DFT results

Cd2Hg2ZnS5 (space group Cm) by PET-OMAD-S (machine-learned potential) → mean atomic volume 23.7 A^3/atom
Sc5SnSe4 (space group I4/m) by r2SCAN → mean atomic volume 21.5 A^3/atom
orthorhombic dichromium boride by PBEsol → mean atomic volume 9.1 A^3/atom [measured: Cr2B (I4/mcm): volume = 9.67 Å³/atom (diffraction)]
MgLu2TiO6 (space group R-3) by r2SCAN+rVV10 → mean atomic volume 11.3 A^3/atom
BaSr2LaIn4 (space group I4/mmm) by PBEsol → mean atomic volume 32.5 A^3/atom
Sc8Rh4Co2NiPd (space group P2/m) by r2SCAN → mean atomic volume 16.3 A^3/atom
BeCd3HgS5 (space group P1) by r2SCAN → mean atomic volume 22.8 A^3/atom
Na5Li3 (space group Im-3m) by PET-OMat-S (machine-learned potential) → mean atomic volume 30.5 A^3/atom
Au3Sn3Bi2Sb (space group P1) by PBEsol → mean atomic volume 25.8 A^3/atom
MgZnO2 (space group Pmc2_1) by r2SCAN → mean atomic volume 11.8 A^3/atom
NaIrS2 (space group P-3m1) by PBEsol → mean atomic volume 17.8 A^3/atom
Pt5Al (space group C2/m) by SevenNet-l3i5 (machine-learned potential) → mean atomic volume 15.3 A^3/atom
BeZn3SeTe3 (space group Cm) by r2SCAN → mean atomic volume 25.6 A^3/atom
ZnPbS2 (space group P4/mmm) by PBEsol → mean atomic volume 21.1 A^3/atom
YTaGe (space group P4/nmm) by r2SCAN+SOC → mean atomic volume 21.1 A^3/atom
TiCr3C2N2 (space group C2/m) by HSE06 → mean atomic volume 8.4 A^3/atom